Simulation summary

DFT-PBEsol predicts that CaFe2SiP (I4mm) has a lattice parameter a of 3.852 angstrom, a lattice parameter c of 9.582 angstrom, a volumetric mass density of 4.925 g/cm^3, an average nearest-neighbor distance ⟨d_NN⟩ of 2.363 angstrom and a shortest nearest-neighbor distance of 2.186 angstrom. r2SCAN+rVV10 gives Cr substituting for V in V2CdCl6 (C2/m) (1 in 6) (remark: not the ground state) a lattice parameter a of 13.21 angstrom, a lattice parameter b of 3.701 angstrom, a lattice parameter c of 8.597 angstrom, an average bond length at the dopant site (6 nearest neighbors) of 2.521 angstrom and a relative change in volume per atom of 0.327 %. DFT-r2SCAN predicts that a nitrogen atom occupying a sulfur lattice site (site 1 of 2) in KS (dipotassium disulfide) (P-62m, hexagonal) (1 in every 18 substituted) has a lattice parameter a of 8.462 angstrom, a lattice parameter c of 5.813 angstrom, an avg. dopant–NN distance of 1.678 angstrom and a relative change in volume per atom of -1.538 %. DFT-r2SCAN predicts that Ag substituting for Au in LaAuCu4 (F-43m) (1 in 4) has a lattice parameter a of 7.242 angstrom, an average bond length at the dopant site (16 nearest neighbors) of 3.030 angstrom and a relative change in volume per atom of 0.166 %. DFT-r2SCAN predicts that Nb6Cr7 (R-3m, rhombohedral) has a lattice parameter a of 4.898 angstrom, a lattice parameter c of 27.50 angstrom, a volumetric mass density of 8.033 g/cm^3, an average nearest-neighbor distance ⟨d_NN⟩ of 2.579 angstrom and a shortest nearest-neighbor distance of 2.429 angstrom. DFT-HSE06 gives an iodine atom occupying a bromine lattice site (4-fold site) in CsLi2Br3 (P-4m2, tetragonal) (1 in every 24 substituted) a lattice parameter a of 4.273 angstrom, a lattice parameter c of 10.08 angstrom, an average bond length at the dopant site (4 nearest neighbors) of 2.730 angstrom and a relative change in volume per atom of 1.072 %. DFT-PBEsol gives an iron atom occupying a cobalt lattice site (next to 4 Co and 8 Pt) in Co5Pt3Pd2 (P4/mmm, tetragonal) (20% Fe-doped) a lattice parameter a of 2.651 angstrom, a lattice parameter c of 18.44 angstrom, an average bond length at the dopant site (12 nearest neighbors) of 2.657 angstrom and a relative change in volume per atom of 0.838 %. DFT-r2SCAN gives ScHfZr2N4 (P2/m, monoclinic) a lattice parameter a of 5.556 angstrom, a lattice parameter b of 3.213 angstrom and a lattice parameter c of 5.581 angstrom. DFT-r2SCAN gives a niobium atom occupying a tantalum lattice site in TaNi6Zn (P4/mmm, tetragonal) (1 in every 4 substituted) a lattice parameter a of 3.610 angstrom, a lattice parameter c of 7.037 angstrom, an average bond length at the dopant site (12 nearest neighbors) of 2.549 angstrom and a relative change in volume per atom of 0.043 %. DFT-PBEsol gives Mn5PtNi6 (Pmmm, orthorhombic) a lattice parameter a of 3.312 angstrom, a lattice parameter b of 5.358 angstrom and a lattice parameter c of 8.040 angstrom. DFT-r2SCAN predicts that Zn substituting for As (3-fold site) in Cd2GeAs4 (Pnma) (1 in 16) has a lattice parameter a of 7.246 angstrom, a lattice parameter b of 7.595 angstrom, a lattice parameter c of 12.76 angstrom, an average bond length at the dopant site (3 nearest neighbors) of 2.351 angstrom and a relative change in volume per atom of 1.184 %. DFT-r2SCAN gives BaAg2AlSe4 (I222, orthorhombic) a lattice parameter a of 7.047 angstrom, a lattice parameter b of 7.217 angstrom and a lattice parameter c of 8.173 angstrom. DFT-r2SCAN predicts that a silver atom occupying a palladium lattice site in pyrite-type palladium pernitride (1 in every 8 substituted) has a lattice parameter a of 5.077 angstrom, an average bond length at the dopant site (6 nearest neighbors) of 2.325 angstrom and a relative change in volume per atom of 1.603 %. DFT-r2SCAN predicts that Mg5ZnO6 (Pmmm, orthorhombic) has a lattice parameter a of 2.978 angstrom, a lattice parameter b of 4.207 angstrom and a lattice parameter c of 8.931 angstrom. DFT-r2SCAN predicts that Ti3Mo5 (C2/m, monoclinic) has a lattice parameter a of 9.316 angstrom, a lattice parameter b of 4.523 angstrom, a lattice parameter c of 6.365 angstrom, a volumetric mass density of 8.227 g/cm^3, an average nearest-neighbor distance ⟨d_NN⟩ of 2.676 angstrom and a β angle of the conventional unit cell of 110.3 degrees. DFT-r2SCAN gives Au substituting for Ru in LaRuSi2 (P21/m) (1 in 8) a lattice parameter a of 4.545 angstrom, a lattice parameter b of 4.153 angstrom, a lattice parameter c of 8.376 angstrom, an average bond length at the dopant site (5 nearest neighbors) of 2.564 angstrom and a relative change in volume per atom of 1.022 %. DFT-r2SCAN predicts that an aluminum atom occupying a tin lattice site (next to 6 Pd and 3 Pt) in PdPtSn (P-62m, hexagonal) (1 in every 9 substituted) has a lattice parameter a of 7.116 angstrom, a lattice parameter c of 3.543 angstrom, an average bond length at the dopant site (9 nearest neighbors) of 2.655 angstrom and a relative change in volume per atom of -0.642 %. DFT-r2SCAN gives KCl3 (P-1) a lattice parameter a of 5.465 angstrom, a lattice parameter b of 6.135 angstrom, a lattice parameter c of 7.875 angstrom, a volumetric mass density of 1.878 g/cm^3, an average nearest-neighbor distance ⟨d_NN⟩ of 2.481 angstrom and a shortest nearest-neighbor distance of 2.167 angstrom. DFT-r2SCAN predicts that Ta2Pd3 (I4/mmm, tetragonal) has a lattice parameter a of 2.822 angstrom and a lattice parameter c of 19.92 angstrom. DFT-r2SCAN gives Ag substituting for Nb in InNbO4 (P2/c) (1 in 4) a lattice parameter a of 4.840 angstrom, a lattice parameter b of 5.768 angstrom, a lattice parameter c of 5.186 angstrom, an average bond length at the dopant site (6 nearest neighbors) of 2.016 angstrom and a relative change in volume per atom of -0.301 %. DFT-PBEsol gives Pt substituting for Co in CoNi3Al4 (C2/m) (1 in 4) a lattice parameter a of 5.722 angstrom, a lattice parameter b of 11.56 angstrom, a lattice parameter c of 2.861 angstrom, an average bond length at the dopant site (8 nearest neighbors) of 2.558 angstrom and a relative change in volume per atom of 1.753 %. DFT-r2SCAN predicts that a silver atom occupying a manganese lattice site (12-fold site) in epsilon-tetramanganese nitride (1 in every 32 substituted) has a lattice parameter a of 3.985 angstrom, an average bond length at the dopant site (12 nearest neighbors) of 2.824 angstrom and a relative change in volume per atom of 0.231 %. rVV10 predicts that Mo3VTe8 (Imm2) has a lattice parameter a of 3.608 angstrom, a lattice parameter b of 28.03 angstrom and a lattice parameter c of 6.275 angstrom. DFT-PBEsol predicts that WFePt2 (I4/mmm) has a lattice parameter a of 3.773 angstrom, a lattice parameter c of 7.890 angstrom, a volumetric mass density of 18.62 g/cm^3, an average nearest-neighbor distance ⟨d_NN⟩ of 2.668 angstrom and a shortest nearest-neighbor distance of 2.668 angstrom. DFT-r2SCAN gives a gold atom occupying a rhodium lattice site in RhPt5In2 (Pbam, orthorhombic) (1 in every 4 substituted) a lattice parameter a of 5.677 angstrom, a lattice parameter b of 11.37 angstrom, a lattice parameter c of 3.997 angstrom, an average bond length at the dopant site (12 nearest neighbors) of 2.857 angstrom and a relative change in volume per atom of 0.747 %. DFT-r2SCAN gives Y2FePt3Ge4 (P-4m2, tetragonal) a lattice parameter a of 4.117 angstrom and a lattice parameter c of 10.46 angstrom. DFT-r2SCAN gives a germanium atom occupying a silicon lattice site in Nb5Cu4Si4 (I4/m, tetragonal) (1 in every 12 substituted) a lattice parameter a of 10.19 angstrom, a lattice parameter c of 3.599 angstrom, an average bond length at the dopant site (9 nearest neighbors) of 2.589 angstrom and a relative change in volume per atom of 0.404 %. DFT-r2SCAN predicts that B2 VRu (remark: doubtful: a missing or small moment may come from starting with too little spin, or none) has a lattice parameter a of 2.986 angstrom, a volumetric mass density of 9.479 g/cm^3, an average nearest-neighbor distance ⟨d_NN⟩ of 2.586 angstrom and a Ru–neighbour distance averaged over the 8 closest atoms of 2.586 angstrom. Experimentally, VRu (Pm-3m) has a = 3.003 Å (polycrystal, X-ray diffraction). DFT-r2SCAN gives an indium atom occupying a cadmium lattice site in CdZn3Se3Te (R3m, rhombohedral) (1 in every 4 substituted) a lattice parameter a of 8.409 angstrom, a lattice parameter c of 10.13 angstrom, an average bond length at the dopant site (4 nearest neighbors) of 2.738 angstrom and a relative change in volume per atom of 0.938 %. DFT-r2SCAN predicts that Rb2ThSnS4 (P2/m, monoclinic) has a lattice parameter a of 7.409 angstrom, a lattice parameter b of 4.247 angstrom and a lattice parameter c of 7.951 angstrom. DFT-r2SCAN predicts that ScCr2AlO6 (R3) has a lattice parameter a of 5.015 angstrom and a lattice parameter c of 13.59 angstrom. DFT-r2SCAN gives Au4Ga3Sb3 (P3m1, trigonal) a lattice parameter a of 4.416 angstrom and a lattice parameter c of 13.10 angstrom.